Computed values

| Compound | Symmetry | Case | Method | Remark | Result | lab value |
|---|---|---|---|---|---|---|
| cubic perovskite TaKO3 | - | under +1.2% shear between [001] and [110] | HSE | without LO-TO splitting | highest optical phonon frequency at Γ 535 cm^-1 | unstrained TaKO3 (Pm-3m): highest zone-centre phonon = 546 cm⁻¹ (single crystal, 300 K, hyper-Raman scattering) |
| NiCuGe3O8 | Cm | (100)-plane biaxial strain: -1.5% | BEEF-vdW | - | net magnetization 0.23 μB/atom | - |
| ZnGaAl | F-43m | - | LDA | - | N(E) within ~0.2 eV of EF 0.303 states/eV per atom; average band velocity magnitude at EF 11.51 10⁵ m/s | - |
| RhNaF6 | R-3 | ε_biax = -2.4% in the (0001) plane, all other strains zero | r²SCAN | - | N(E) within ~0.2 eV of EF 0.674 states/eV per atom; spin polarization near the Fermi level -100 %; largest single-site spin moment (m_max) 1.096 Bohr magnetons | - |
| GaAgHf4 | I422 | - | GGA-PBEsol | - | stiffness matrix element C33 169.6 GPa; stiffness matrix element C44 40.77 GPa; directionally averaged bare plasma frequency 2.624 eV; ab-plane unscreened plasma frequency 2.052 eV; c-axis unscreened plasma energy 3.499 eV; ρ0λ averaged over transport directions 20.23 10⁻¹⁶ Ω m² | - |
| CdZn3S3Te | Cm | +3% uniaxial strain along [100], other dimensions held | Stillinger-Weber (force field) | without LO-TO splitting | highest optical phonon frequency at Γ 424 cm^-1 | - |
| AlGa2N2P | Cm | - | GGA-PBEsol | - | K0 142 GPa | - |
| ScMn2Si2 | I4/mmm | on the lattice of DyMn2Si2 | MACE-MPA-0 (machine-learned potential) | without LO-TO splitting | highest optical phonon frequency at Γ 351 cm^-1 | - |